DFT results

Cs4Cu3Ag [Pmm2], +2% biaxial strain in the (001) plane, other dimensions held
functional: DFT (r2SCAN)
remark: without LO-TO splitting
highest zone-center phonon: 202 cm-1

InSbV2O8 [P2], on the lattice of BiSbV2O8
functional: DFT (PBEsol)
remark: without LO-TO splitting
highest zone-center phonon: 877 cm-1

Mg₂AuNi [P4/mmm]
functional: DFT (r2SCAN)
resistivity times mean free path, ρλ (in the basal plane): 8.364 10⁻¹⁶ Ω m²
resistivity times mean free path, ρλ (along c): 8.793 10⁻¹⁶ Ω m²

Cd₅S₂Te₃ [Imm2]
functional: r2SCANh
theoretical band gap: 1.26 eV

BaSrFe2Rh2P4 [C222]
functional: SevenNet-0 (machine-learned potential)
volume: 18.7 Å³/atom

Ba₂PdCuSb₂ [P-6m2]
functional: hybrid DFT (HSE06)
lowest optical phonon at the zone centre (negative if imaginary): 55.47 cm⁻¹

Rb2ZnGeTe4 [I-42m]
functional: PET-OMAD-S (machine-learned potential)
lowest optical phonon at the zone centre (negative if imaginary): 42.69 cm⁻¹

Sr₃ZnCuO₅ [Imm2]
functional: DFT (r2SCAN)
mean distance from Zn to its 4 nearest neighbours: 2.004 Å

Mg₂OS [Pmmn], +0.8% biaxial strain in the (001) plane
functional: WC
theoretical band gap: 3.13 eV

Ca₂MnO₃ [Immm]
functional: hybrid DFT (HSE06)
magnetic moment: 0.60 μB/atom

In2GaAsBi2 [Imm2]
functional: PET-MAD-S 1.6 (machine-learned potential)
bulk modulus: 41 GPa

Pt₂As [I4/mmm]
functional: DFT (PBEsol)
density of states within about 0.2 eV of the Fermi level: 0.293 states/eV per atom
mean Fermi velocity: 8.284 10⁵ m/s
Drude plasma energy (mean over directions): 5.902 eV
Drude plasma energy (in the basal plane): 4.059 eV
Drude plasma energy (along c): 8.459 eV
resistivity times mean free path, ρλ (mean over directions): 14.06 10⁻¹⁶ Ω m²

tantalum pentoxide [Cmmm], at 9 GPa
functional: DFT (PBEsol)
volume: 13.3 Å³/atom
experiment: Ta2O5 (Pmmm) at ambient pressure: volume 12.73 Å³/atom (diffraction)

Mn2FeOsSi8 [I4/mmm]
functional: AM05
remark: doubtful: it includes the strain energy of another functional's geometry
formation energy: -0.42 eV/atom

CaPbSeO6 [P312]
functional: SOGGA11
mean electronic relative permittivity: 3.699
long-wavelength refractive index (mean over directions): 1.923
birefringence (extraordinary less ordinary index): -0.302

Ta₂W₂O₁₁ [R-3m]
functional: LAK
remark: doubtful: it includes the strain energy of another functional's geometry
formation energy: -2.76 eV/atom